[r²SCAN+rVV10] Cs2CdTcCl6 [Fm-3m, cubic]: largest atomic magnetic moment = 3.67 Bohr magnetons, Js = 0.00 T, energetic preference for ferromagnetism over the lowest-lying alternative ordering = -62 meV per magnetic atom
[r2SCAN] Mn(SeO3)2 (manganese(IV) selenite) [Pa-3, cubic]: largest atomic magnetic moment = 2.47 Bohr magnetons, Js = 0.00 T, energetic preference for ferromagnetism over the lowest-lying alternative ordering = -10 meV per magnetic atom
[HSE06] LiF [Pm-3m]: calculated smallest valence-to-conduction band separation at the same k-point = 10.92 eV; vs lab value: LiF (Fm-3m): optical gap 12.6 eV (lowest exciton)
[r2SCAN] NaBiO3 [Pnma]: mass density = 7.20 g/cc, decomposition energy (negative if stable) = 33 meV/atom, cohesive energy of the solid = 3.62 eV atom⁻¹; vs lab value: NaBiO3 (R-3): density 6.5 g/cm³ (given as relative density)
[HSE06] Yb3Hf2O7 [Cmc21]: calculated smallest valence-to-conduction band separation at the same k-point = 2.19 eV, calculated E_gap with SO coupling = 1.63 eV, mass density = 10.04 g/cc, decomposition energy (negative if stable) = 11 meV/atom
[DD-RSH-CAM] K3BeH5 [P6_3mc, hexagonal]: calculated energy band gap = 6.4 eV
[DFT (r²SCAN)] CaCoTc2O6 [R3, rhombohedral], start: r²SCAN: energy gap Eg of the r²SCAN calculation used as input to G₀W₀ = 1.30 eV
[r²SCAN+U] Ti4O5 [I4/m, tetragonal]: calculated energy band gap = 0.6 eV
[r²SCAN+U] Mg3Fe9Ti4O24 [P1, triclinic]: calculated energy band gap = 0.9 eV
[PBE] VFe2As [I4/mmm, tetragonal]: volume per atom = 12 Å3/atom
[r²SCAN+rVV10] CsIBr2 (cesium dibromoiodate(I)) [R-3m, rhombohedral]: magnetization M = 0.0 μB per atom
[r2SCAN] Ni5Be3 [P4/mmm]: modulus of rigidity = 110 GPa, elastic modulus = 279 GPa